crystal & symmetry & case & method & remark & result & observed \\
\hline
Mg2MnRuN4 & P21/m & - & r²SCAN & - & formation energy -0.58 eV/atom & - \\
Ba$_3$IrO$_6$ & P2$_1$/c & - & HSE06 & - & calculated band gap 1.97 eV & - \\
MnScZrS4 & Imma & - & r²SCAN & - & bulk modulus 81 GPa & - \\
Cr$_2$Mo$_4$O$_9$ & P$\bar{3}$c1 & - & r2SCAN+U & - & calculated least direct gap 2.80 eV & - \\
Fe$_2$UO$_6$ & P$\bar{3}$1m & - & r²SCAN & - & gain of a spin spiral over the lowest collinear order 0.0 meV per magnetic atom; twist of the spin spiral 0 ° per nm; angle from collinear of the spiral's nearest spins that turn 0.00 °; share of a twist's cost that competing couplings take away 35 % & - \\
ZrV6O8 & I-42m & - & r2SCAN+U & - & density 5.32 g/cm³; energy above competing phases 87 meV/atom & - \\
CuPtSc$_2$O$_6$ & C2/m & - & r²SCAN & - & largest atomic moment 0.61 μB; magnetisation 0.00 T; lead of parallel spins over the best other order -2.6 meV per magnetic atom & - \\
La$_9$Ni$_5$O$_{19}$ & Fmm2 & - & r2SCAN+U & - & shear modulus 60 GPa; Young's modulus 157 GPa & - \\
Ba3FeWN5 & C2/c & - & r²SCAN & - & formation energy -0.97 eV/atom & - \\
LaMn$_6$Te$_8$ & Fm$\bar{3}$m & - & r²SCAN & - & volume 27.1 Å³/atom & - \\
RbPbCl$_3$ & R3m & - & r2SCAN+rVV10 & - & volume 35.7 Å³/atom & - \\
Ca$_5$VP$_4$ & Cm & - & r²SCAN & - & magnetic moment 0.00 μB/atom & - \\
Ru$_2$SiO$_7$ & I$\bar{4}$m2 & - & r2SCAN+rVV10 & - & density 5.06 g/cm³; energy above competing phases 195 meV/atom; cohesive energy 5.29 eV/atom & - \\
delafossite-type CuTaN$_2$ & - & no spin & r²SCAN & - & volume 12.4 Å³/atom & CuTaN2 (R-3m): volume = 12.38 Å³/atom (293 K, diffraction) \\
MgFeMoO4 & Imma & - & r2SCAN+U & - & magnetisation with spins free to turn 0.49 T; net moment per magnetic atom with spins free to turn 1.65 μB & - \\
CaNdCo$_2$ & R3m & - & r²SCAN & 4f moments left out & magnetic moment 0.00 μB/atom & - \\
AgInS$_2$ & Cm & - & r²SCAN & - & density 5.36 g/cm³; cohesive energy 3.31 eV/atom & AgInS2 (chalcopyrite, I-42d): density = 5 g/cm³ (X-ray) \\
BiMoS$_3$ & Amm2 & - & r2SCAN+rVV10 & - & volume 21.1 Å³/atom & - \\
Sr$_3$ZrO$_5$ & P$\bar{6}$m2 & - & r²SCAN & - & magnetic moment 0.00 μB/atom & - \\
V$_3$CrRu$_6$Zn$_2$ & P$\bar{3}$m1 & - & r²SCAN & - & largest atomic moment 2.10 μB; magnetisation 0.00 T; size of the spin polarisation at Fermi level 0.00 %; lead of parallel spins over the best other order -44 meV per magnetic atom & - \\
HfFeSi$_3$ & Cmmm & - & r²SCAN & - & magnetic moment 0.00 μB/atom & - \\
MnPdPt & P4/mmm & (103) face & r²SCAN & - & surface energy 1.90 J/m2 & - \\
SiTeSe & P2$_1$/m & - & rev-vdW-DF2 & - & volume 25.1 Å³/atom & - \\
LaAlSiS$_5$ & Fmmm & - & r2SCAN+rVV10 & - & calculated band gap 2.68 eV & - \\